{"compound": "Y3Pd2Ga3Ge", "space_group": "P-62m", "system": "(10-10) face, 19.1 Å thick film", "method": "DFT-PBEsol", "work function [eV]": 3.30}
{"compound": "La4Sn2O", "space_group": "I4/mmm", "system": "(100) face, 9.6 Å thick film", "method": "DFT-PBEsol", "work function [eV]": 2.67}
{"compound": "Sc5PtAu4", "space_group": "P4/mmm", "system": "(110) face, 4.7 Å thick film", "method": "DFT-PBEsol", "work function [eV]": 3.71}
{"compound": "NbVB", "space_group": "I4/mmm", "system": "(001) face, 19.5 Å thick film", "method": "DFT-PBEsol", "work function [eV]": 3.73}
{"compound": "SnAu", "space_group": "Pm-3m", "system": "(110) face, 9.9 Å thick film", "method": "DFT (LDA)", "work function [eV]": 4.59}
{"compound": "Ag2Cu7Al3", "space_group": "Imm2", "system": "(010) face, 11.1 Å thick film", "method": "HISS", "work function [eV]": 4.39}
{"compound": "Rh4Zn3Sb", "space_group": "I4/mmm", "system": "(100) face, 10.8 Å thick film", "method": "r2SCAN+D3(BJ)", "work function [eV]": 4.73}
{"compound": "NbPd2", "space_group": "I4/mmm", "system": "(110) face, 4.7 Å thick film", "method": "DFT-PBEsol", "work function [eV]": 4.68}
{"compound": "Pt2Ag3", "space_group": "R-3m", "system": "(10-11) surface, 9.6 Å film", "method": "DFT-r2SCAN", "remark": "doubtful", "work function [eV]": 4.74}
{"compound": "FePdNi4", "space_group": "C2/m", "system": "(100) face, 15.1 Å thick film", "method": "DFT-PBEsol", "work function [eV]": 4.63}
{"compound": "BaHg2", "space_group": "Imma", "system": "(110) face, 8.6 Å thick film", "method": "DFT-PBEsol", "work function [eV]": 2.93}
{"compound": "Cu2PSe4", "space_group": "I-42m", "system": "(101) face, 4.8 Å thick film", "method": "MS-B86bl", "work function [eV]": 5.32}
{"compound": "V10Mn", "space_group": "C2/m", "system": "(001) face, 14.6 Å thick film", "method": "DFT-PBEsol", "work function [eV]": 3.98}
{"compound": "CrAl4", "system": "slab model of the (101) surface, film thickness ca. 12 Å, Miller indices {215} referred to the underlying tetragonal lattice", "method": "HSEsol", "remark": "doubtful", "work function [eV]": 4.16}
{"compound": "AuSn4Sb", "space_group": "C2/c", "system": "(010) face, 8.7 Å thick film", "method": "DFT-r2SCAN", "work function [eV]": 4.65}
{"compound": "Ni3InAl2", "system": "(110) film, about 8 Å thick (on the ordered crystal's own axes)", "method": "DFT-HSE06", "work function [eV]": 4.66}
{"compound": "HfPdCuSi2", "space_group": "I-4m2", "system": "(100) face, 3.8 Å thick film", "method": "DFT (LDA)", "work function [eV]": 4.35}
{"compound": "Ti3Zn2N", "space_group": "P4_132", "system": "(001) face, 6.8 Å thick film", "method": "DFT-PBEsol", "work function [eV]": 3.78}
{"compound": "Ti2TaBi", "space_group": "P4/mmm", "system": "(110) face, 7.4 Å thick film", "method": "DFT-r2SCAN", "work function [eV]": 4.20}
{"compound": "Hf2VPt", "space_group": "P4/mmm", "system": "(110) face, 9.2 Å thick film", "method": "vdW-DF2", "remark": "doubtful", "work function [eV]": 4.42}
{"compound": "Ru2NiCu", "space_group": "P4/mmm", "system": "(110) face, 7.2 Å thick film", "method": "DFT-r2SCAN", "work function [eV]": 4.91}
{"compound": "Ta2VC2", "space_group": "R-3m", "system": "(11-20) face, 9.2 Å thick film", "method": "r2SCAN+SOC", "work function [eV]": 3.58}
{"compound": "Ir4Co", "space_group": "I4/m", "system": "(110) face, 4.2 Å thick film", "method": "HSE12s", "remark": "doubtful", "work function [eV]": 5.11}
{"compound": "Y3Co", "space_group": "Pnma", "system": "(001) face, 12.3 Å thick film", "method": "r2SCAN+rVV10", "work function [eV]": 3.43}
{"compound": "ordered MoGe0.5Si1.5", "space_group": "P4mm", "system": "(110) face, 4.6 Å thick film", "method": "DFT-r2SCAN", "work function [eV]": 4.22}
{"compound": "Sc2Hf2Co3", "space_group": "R-3m", "system": "(10-11) face, 11.2 Å thick film", "method": "r2SCAN+rVV10", "work function [eV]": 3.31}
{"compound": "Mg4AgIn5", "space_group": "P4/mmm", "system": "(110) face, 4.5 Å thick film", "method": "r2SCAN+SOC", "work function [eV]": 3.98}
{"compound": "CrRuIrGa", "space_group": "F-43m", "system": "(110) face, 10.5 Å thick film", "method": "DFT-PBEsol", "remark": "not the ground state", "work function [eV]": 4.87}
{"compound": "Ni3Ti-type TiPt3", "system": "(0001) face, 4.5 Å thick film", "method": "r2SCAN+D3(BJ)-ATM+SOC", "work function [eV]": 5.40, "lab value": "TiPt3 (Pm-3m): work function = 5.02 eV (single crystal, (111) face, ultraviolet photoelectron spectroscopy)"}
{"compound": "GdAuSn", "space_group": "P6_3mc", "system": "(10-10) face, 4.0 Å thick film", "method": "DFT-r2SCAN", "work function [eV]": 4.36}
{"compound": "Ta2CSeTe", "space_group": "P3m1", "system": "sheet, 1 layer", "method": "HSE06+D3(BJ)", "remark": "doubtful", "work function [eV]": 5.03}
{"compound": "Zr5C4N", "space_group": "Immm", "system": "(001) surface, 16.4 Å film", "method": "DFT-r2SCAN", "work function [eV]": 3.11}